Simulation summary

Crystal & Symmetry & System & Theory & Remark & Result & experimental value \\
\hline
V$_2$Se$_3$Te & P3m1 & - & DFT (LDA) & - & net magnetic moment μ 0.08 μB/atom & - \\
rock-salt SrSe & Fm-3m & - & PBE+D3(BJ) & - & volume 29.9 Å^3/atom & volume = 30.23 Å³/atom (diffraction) \\
cubic CsPbF$_3$ & Pm-3m & +1.5% strain applied along the [001] axis & DFT-PBEsol & - & volume 22.4 Å^3/atom & unstrained CsPbF3 (Pm-3m): volume = 22.12 Å³/atom (diffraction) \\
InGaAlAs$_3$ & P3m1 & - & DFT-r2SCAN & - & volume 24.7 Å^3/atom & - \\
PbGe$_2$S$_3$ & Immm & - & MACE-MPA-0 (machine-learned potential) & - & softest optical mode frequency at q = 0 (negative if unstable) -111.2 cm^-1 & - \\
ZrTi2N3 & Cmmm & - & DFT-PBE & doubtful: it includes the strain energy of another functional's geometry & formation energy from the elements -1.68 eV per atom & - \\
K$_2$TaVO$_6$ & Fm-3m & lattice parameters set to K$_2$TaNbO$_6$ values & MACE-MPA-0 (machine-learned potential) & without LO-TO splitting & top zone-centre optical mode 729 cm^-1 & - \\
CaMgSnO4 & I4mm & - & DFT-PBEsol & - & volume 13.1 Å^3/atom & - \\
Al7P3As4 & C2 & +1% biaxial strain in the (001) plane & DFT-PBE & - & m$_h$* (harmonic average over directions) 0.279 m_0; strain energy E$_s$ 1.831 meV atom⁻¹; average in-plane normal stress (+ tensile, − compressive) 1.337 GPa & - \\
CsSe$_2$O$_6$ & Fd-3m & - & DFT (LDA) & - & mean density of states in a window of roughly ±0.4 eV centred on E$_F$ 0.071 states/eV per atom & - \\
WMoS$_2$Se$_2$ & Cm & +1.5% biaxial (100) strain at constant perpendicular cell length & DFT (LDA) & doubtful & average electron effective mass 0.64 m_0 & - \\
SrCaRu$_2$O$_6$ & I-42m & - & DFT-r2SCAN & - & volume 11.8 Å^3/atom & - \\
SrAl$_2$SnO$_6$ & R32 & external pressure of 12 GPa & rigid-ion Morse (force field) & - & volume 9.9 Å^3/atom & - \\
WSe2 & - & sheet & HSE06@PBE & - & conduction band minimum below the vacuum level 3.07 eV & - \\
WAsI & Pm & -4.5% biaxial strain in the (001) plane, other dimensions held & r2SCAN+D3(BJ) & - & average nearest-neighbor distance 2.620 angstrom; minimum distance from I to its nearest neighbors 2.711 angstrom; longest I–X distance (X = first-shell neighbor) 2.843 angstrom & - \\
Cs4CdNi3F12 & R-3m & - & LAK & - & net magnetic moment μ 0.30 μB/atom & - \\
CrNb$_3$S$_6$ & P6$_3$22 & biaxial ε$_∥$ = +1%, (10-10) plane & DFT-PBEsol & - & volume 17.0 Å^3/atom & - \\
MgZnPb2Sb4 & I-4 & on the lattice of MgZnGe2Sb4 & DFT-PBEsol & doubtful & mean density of states in a window of roughly ±0.2 eV centred on E$_F$ 0.082 states/eV per atom & - \\
NbW$_2$MoSe$_8$ & Pmm2 & - & rev-vdW-DF2 & doubtful: the average over energy may be far from the value at the Fermi level itself, and can even change the other way & mean density of states in a window of roughly ±0.4 eV centred on E$_F$ 0.269 states/eV per atom & - \\
Ti$_2$N$_2$O & Cmc2$_1$ & - & MACE-MPA-0 (machine-learned potential) & - & bulk elastic modulus 70 GPa & - \\
ZrTiSi$_4$ & F222 & biaxial ε$_∥$ = -1.6%, (010) plane & DFT-PBE & - & theoretical electronic band gap 0.00 eV & - \\
Hf$_3$Zr$_4$C$_2$N$_5$ & I4mm & - & PET-MAD-S 1.6 (machine-learned potential) & - & formation energy from the elements -1.73 eV per atom & - \\
WSTe & P3m1 & - & rVV10 & - & formation energy from the elements -0.18 eV per atom & - \\
Td-WTe$_2$ & - & - & r2SCAN+D3(BJ) & - & mean density of states in a window of roughly ±0.4 eV centred on E$_F$ 0.220 states/eV per atom & - \\
Mg$_2$GeSiN$_4$ & Pc & -1.5% strain applied along the [010] axis & DFT-PBE & - & volume 11.3 Å^3/atom & - \\
AuCdGa$_4$ & Pmn2$_1$ & - & PET-OMat-S (machine-learned potential) & - & G$_H$ 7.89 GPa; aggregate Young's modulus Y (VRH) 22.40 GPa; Poisson's ratio (Hill) 0.420; longitudinal sound speed in the polycrystalline material 2.680 km s⁻¹; transverse elastic wave velocity in the polycrystal 0.994 km s⁻¹; Debye temperature derived from elastic moduli 123.0 K & - \\
Ag$_2$Cu$_3$Se$_4$ & P-43m & biaxial ε$_∥$ = +1.6%, (001) plane & DFT-PBEsol & - & theoretical density 6.297 g cm⁻³; average nearest-neighbor distance 2.490 angstrom; minimum distance from Se to its nearest neighbors 2.484 angstrom; longest Se–X distance (X = first-shell neighbor) 2.500 angstrom; out-of-plane strain normal to (001) -2.462 % & - \\
Pt$_2$Ge & Pnma & lattice parameters set to Co$_2$Ge values & DFT-PBEsol & - & mean density of states in a window of roughly ±0.4 eV centred on E$_F$ 0.319 states/eV per atom & - \\
PdIr3GeSi3 & Pm & - & DFT-PBEsol & - & volume 14.5 Å^3/atom & - \\
TaRu2Ag & Fm-3m & at 20 GPa & DFT-PBEsol & - & volume 14.1 Å^3/atom & - \\
Ta$_5$NbC$_2$N$_4$ & Cm & uniaxial [001] strain of +3%, laterally clamped & DFT-PBE & - & mean density of states in a window of roughly ±0.4 eV centred on E$_F$ 0.241 states/eV per atom; strain energy E$_s$ 15.32 meV atom⁻¹; uniaxial tensile stress (negative in compression) 13.81 GPa & - \\
ZnSiN$_2$ & P3m1 & - & DFT-PBE & - & m$_h$* (harmonic average over directions) 0.576 m_0; G$_H$ 91.44 GPa; aggregate Young's modulus Y (VRH) 231.9 GPa; elastic constant C$_{11}$ 299.4 GPa; elastic constant C$_{12}$ 113.2 GPa & - \\